1. tetragonal CdGa₂Ir₂ (P4/mbm, #127): PET-MAD-S 1.6 (machine-learned potential) heat of formation -0.33 eV per atom
2. KH3Cu2S2O10 (C2/m): GGA-PBEsol maximum site-projected spin moment 0.651 μ_B
3. rhombohedral Ag₃Ru₄ (R3̄m, #166): revTPSS density of states N(E) averaged over approximately EF ± 0.2 eV 0.984 states/eV per atom
4. orthorhombic Bi2Se3 (Pnma): r²SCAN calculated minimum direct band gap 1.274 eV; vs experiment: Bi2Se3 (tetradymite, R-3m): band gap = 0.27 eV (298 K)
5. pyrite-type O₂Sn: HSE calculated VBM–CBM gap 2.52 eV; vs experiment: O2Sn (phase not stated): band gap = 3.5 eV (before swift heavy ion irradiation)
6. Cs2LiFeCl6 (Fm-3m): HSE (remark: not the ground state) magnetic moment per atom 0.50 μB per atom
7. trigonal Re₃S₅TaTe₃ (P3m1, #156): HSE06+D3(BJ) calculated VBM–CBM gap 0.00 eV
8. Cu2O (Imma), +1% biaxial strain in the (010) plane: r²SCAN volume per atom 13.2 Å³ per atom; vs experiment: unstrained Cu2O (Pn-3m): volume = 12.96 Å³/atom (diffraction)
9. Rb2Al2BiAsH2 (Pm), -0.8% uniaxial strain along [010]: GGA-PBEsol (remark: doubtful) hole effective mass (harmonic mean over directions) 0.239 m0
10. triclinic C₇H₆N₄Te (P1̄, #2): rVV10 ρ_calc 2.255 g/cm^3, mean nearest-neighbour distance 1.256 Å, cell length a 3.938 Å, b 8.116 Å, unit-cell edge length c 12.86 Å, mean bond length between the Te site and its 2 nearest neighbours 2.073 Å
11. C4H4Cl2HgN2O (P21/c): rVV10 (remark: doubtful: two programs disagree under rVV10) conduction-band effective mass 1.51 m0
12. CaCdV2O7 (C2): HSE heat of formation -2.46 eV per atom
13. cubic As₄Zr₃ (I4̄3d, #220): DFT-LDA density of states N(E) averaged over approximately EF ± 0.4 eV 0.263 states/eV per atom
14. CrAs2Se6 (R3), +0.8% biaxial strain in the (0001) plane: rev-vdW-DF2 magnetic moment per atom 0.22 μB per atom
15. trigonal Co₂Ga₃ (P3̄m1, #164): DFT-LDA calculated VBM–CBM gap 0.00 eV
16. In3Ga2P3Sb2 (Imm2): GGA-PBEsol heat of formation -0.13 eV per atom